With MACE-MPA-0 (machine-learned potential), we obtain for Hg2SSe (space group #31) an atomic volume of 29.0 Å^3/atom. Calculations on corundum-type Ga2O3 with DFT (PBEsol) yield an atomic volume of 9.7 Å^3/atom. Experiment gives Ga2O3 (C2/m) a volume of 10.44 Å³/atom (273 K, diffraction). Calculations on Hf2TaNb2CN4 (space group Cm) with DFT (PBEsol) yield an atomic volume of 11.0 Å^3/atom. Calculations on InAl2As2P (space group #156) with GFN1-xTB (tight binding) yield an atomic volume of 23.0 Å^3/atom. With SevenNet-l3i5 (machine-learned potential), we obtain for rock-salt SnSe (space group Fm-3m) an atomic volume of 27.8 Å^3/atom. Experiment gives it a volume of 27.27 Å³/atom (diffraction). With MACE-MPA-0 (machine-learned potential), we obtain for α-NiS (space group #194) an atomic volume of 13.5 Å^3/atom. In the lab, it shows a volume of 13.60 Å³/atom (diffraction). With PET-OMAD-S (machine-learned potential), we obtain for rock-salt TaC (space group Fm-3m) an atomic volume of 10.9 Å^3/atom. Experiment gives it a volume of 11.04 Å³/atom (diffraction). Calculations on Al2GaAs3 (space group #1) with DFT (PBE) yield an atomic volume of 23.6 Å^3/atom. Calculations on Al4PAs3 (space group #38) with DFT (PBEsol) yield an atomic volume of 22.3 Å^3/atom. Calculations on ZnCd7Te8 (space group P3m1) with MACE-MPA-0 (machine-learned potential) yield an atomic volume of 35.9 Å^3/atom. Calculations on HfZr3CN3 (space group #38) with optB88-vdW yield an atomic volume of 12.2 Å^3/atom. With DFT-LDA, we obtain for InGaN2 (space group Pm) an atomic volume of 13.1 Å^3/atom.